{"compound": "eta-MoC", "method": "r2SCAN", "bulk modulus [GPa]": 340}
{"compound": "CaBeSiO4", "space_group": "I-4, No. 82", "method": "HSE06", "formation energy [eV per atom]": -3.04}
{"compound": "NaGe3P3", "space_group": "Pmc21", "method": "PBE", "volume [Å³ per atom]": 23.5, "experiment": "volume 22.51 Å³/atom (93 K, diffraction)"}
{"compound": "Ba8LaCo", "space_group": "P-3m1", "method": "the learned potential PET-OMat, at its own relaxed structure and not DFT's", "volume in a learned potential, at its own relaxed structure [Å³ per atom]": 54.16, "formation energy in a learned potential, at its own relaxed structures [eV per atom]": 0.015, "energy above rivals in a learned potential, at its own relaxed structures [meV per atom]": 41}
{"compound": "Ba2LuF7", "space_group": "P-1, No. 2", "method": "HSE06", "calculated least direct gap [eV]": 8.91}
{"compound": "Ti3Nb2Ni9In5", "space_group": "C2, No. 5", "method": "r2SCAN", "volume [Å³ per atom]": 14.7}
{"compound": "Pb3O4", "space_group": "P-1", "method": "r2SCAN+rVV10", "net magnetic moment [μB per atom]": 0.00}
{"compound": "Ca2CoOsO6", "space_group": "R-3, No. 148", "method": "r2SCAN+rVV10", "density [g/cm³]": 6.27, "cohesive energy [eV/atom]": 5.64, "states at Fermi level [per eV per atom]": 0.515}
{"compound": "SrLuScO4", "space_group": "Cmc21, No. 36", "method": "HSE06", "calculated band gap [eV]": 4.56}
{"compound": "NiO2", "space_group": "Pnnm, No. 58", "system": "ISPIN = 1", "method": "r2SCAN+rVV10", "bulk modulus [GPa]": 248}
{"compound": "Mg2Ni5O4F6", "space_group": "R-3m, No. 166", "method": "r2SCAN+U", "volume [Å³ per atom]": 10.7}
{"compound": "UIrO6", "space_group": "R-3", "method": "r2SCAN", "bulk modulus [GPa]": 32}
{"compound": "CaBi2Te4", "space_group": "R-3m", "method": "rev-vdW-DF2", "formation energy [eV per atom]": -0.62}
{"compound": "Mg3(BO3)(OH)3", "space_group": "P63/m, No. 176", "method": "diffusion Monte Carlo on cohesion (with LDA's fixed nodes)", "cohesive energy by diffusion Monte Carlo [eV per atom]": 4.94}
{"compound": "LiLaAs", "space_group": "P63/mmc, No. 194", "method": "PBE", "density [g/cm³]": 5.46, "energy above competing phases [meV/atom]": -4, "cohesive energy [eV/atom]": 3.98, "states at Fermi level [per eV per atom]": 0.60}
{"compound": "CrRhO3", "space_group": "R3c, No. 161", "method": "PBE", "volume [Å³ per atom]": 10.3}
{"compound": "Fe7BC2", "space_group": "Cmc21", "method": "PBE", "density [g/cm³]": 7.71, "energy above competing phases [meV/atom]": 49, "cohesive energy [eV/atom]": 5.68, "states at Fermi level [per eV per atom]": 0.78}
{"compound": "Nb2Re4BeC", "space_group": "Amm2, No. 38", "system": "ISPIN = 1", "method": "r2SCAN", "shear modulus [GPa]": 157, "Young's modulus [GPa]": 402}
{"compound": "KCuSe", "space_group": "P63/mmc", "method": "PBE", "calculated least direct gap [eV]": 0.13}
{"compound": "TiFe3N", "space_group": "P4/mmm, No. 123", "method": "r2SCAN", "largest atomic moment [μB]": 2.80, "magnetisation [T]": 1.59, "size of the spin polarisation at Fermi level [%]": 34, "lead of parallel spins over the best other order [meV per magnetic atom]": 78}
{"compound": "Mn2CrCl6", "space_group": "Pnnm, No. 58", "method": "r2SCAN+U", "energy above competing phases [meV/atom]": 27}
{"compound": "MnPt3O6", "space_group": "Cmmm", "method": "r2SCAN", "volume [Å³ per atom]": 11.4}
{"compound": "HfTaN2", "space_group": "P63/mmc, No. 194", "method": "r2SCAN", "shear modulus [GPa]": 147, "Young's modulus [GPa]": 381}
{"compound": "Cr(SO4)F", "space_group": "C2/c, No. 15", "method": "r2SCAN+U", "largest atomic moment [μB]": 2.39, "magnetisation [T]": 0.00, "lead of parallel spins over the best other order [meV per magnetic atom]": -4}